Calculated properties

[HSE06] InSbSe2 [No. 166]: calculated electronic band gap = 0.00 eV
[HSE06] Ag2In2Se3S [No. 5]: calculated electronic band gap = 1.17 eV
[r²SCAN] CaHfN2 [No. 141]: enthalpy of formation = -1.70 eV per atom
[r²SCAN] PrPt5 [No. 191]: rigidity modulus = 79 GPa, Young's modulus = 208 GPa
[r²SCAN] Li3Pu2Rh4 [No. 164]: atomic volume = 16.0 A^3/atom
[HSE06] PtS2 [P-3m1], neutral S vacancy: total magnetic moment difference (cell with one vacancy minus perfect cell) = 0.00 μ_B
[r²SCAN] BaAu5 [No. 191], neutral vacant Au site (Va_Au), Au-rich regime: defect formation energy = 0.55 eV
[r2SCAN+rVV10] ordered MgTe0.25Se0.75 [No. 166]: atomic volume = 21.6 A^3/atom
[r²SCAN] Lu5Si3C (10-11) [No. 193]: WF = 2.98 eV
[band alignment in G0W0 (on r2SCAN's bands)] Lu2Se2S (11-20) [No. 166]: G₀W₀ ionisation potential (IP) = 6.57 eV, electron affinity from one-shot GW = 3.85 eV
[r2SCAN+rVV10] CrOF [No. 59]: rigidity modulus = 62 GPa, Young's modulus = 148 GPa
[r²SCAN] Ba3Cu4Sb4 (121) [No. 71]: surface energy γ = 0.43 J/m^2
[RPBE] Hf4Re3Al (001) [No. 47]: hydrogen adsorption energy calculated with the RPBE functional = -0.951 eV
[LDA] Ti4AlC3 (10-12) [No. 194]: surface energy γ = 2.64 J/m^2
[r²SCAN] Lu3Ni6Si2 [Im-3m]: calculated electronic band gap = 0.00 eV
[HSE06] La2TiO5 [No. 62]: calculated Eg^dir = 5.33 eV, volumetric mass density = 5.47 g/cm³, E_compound − E_competing phases = -38 meV/atom; vs measured: density 5500 kg/m³, or 5.5 g/cm³
[HSE06] CuGePS [No. 160]: calculated Eg^dir = 0.68 eV, calculated E_gap with SO coupling = 0.62 eV
[r2SCAN+rVV10] Sc2Ge [No. 62]: enthalpy of formation = -0.76 eV per atom
[r2SCAN+rVV10] Heusler Au2ZrIn (110): WF = 4.63 eV
[r²SCAN] Pd16O [No. 217] (remark: the magnetic order is undecided): magnetic moment per atom = 0.15 μB/atom
[r2SCAN+rVV10] CdIn4Bi4S [No. 160]: rigidity modulus = 16 GPa, Young's modulus = 42 GPa
[r2SCANh] Sr8Ta15SbO48 [No. 1]: calculated electronic band gap = 4.73 eV
[r²SCAN] KAu3In4 [Pnma]: atomic volume = 25.8 A^3/atom
[r²SCAN] YAl2Si2 (0001) [No. 164]: WF = 4.20 eV
[HSE06] MnNbCl6 [P-31c]: calculated Eg^dir = 1.54 eV
[r2SCAN+rVV10] ScPdGe [No. 189]: calculated electronic band gap = 0.00 eV; vs measured: band gap 0 eV (a metal, no gap)
[GW (G0W0 from r2SCAN)] NiAs-type MgTe [P63/mmc], start: r²SCAN: calculated electronic band gap = 2.08 eV; vs measured: MgTe (phase not stated): band gap 3.5 eV (approximate value)
[r²SCAN] Co2NbSn [No. 225]: elongation of the Wulff shape = 1, particle flatness (Wulff model) = 1, weighted surface energy of the Wulff shape = 1.736 J/m^2, formation energy E_f of 5 nm NPs = 0.076 eV per atom, Wadell sphericity of the Wulff polyhedron = 0.93
[the study of a defect (r2SCAN, along one configuration coordinate)] GaAl7N8 [Cm], Co on Al's site: full width at half height of the defect luminescence band at 300 K = 0.53 eV, defect electron-phonon coupling strength (Huang-Rhys S) = 6.3
[r2SCAN+U] Ba15LaCu8O24 [No. 5]: atomic volume = 17.0 A^3/atom
[r²SCAN] tetragonal perovskite strontium tin oxide (remark: no self-trapped carrier was found): electron self-trapping energy = 0.00 eV, energy gain from electron self-localization on a metal or metalloid atom = 0.00 eV
[r²SCAN] CaAl3 [No. 194]: atomic volume = 20.3 A^3/atom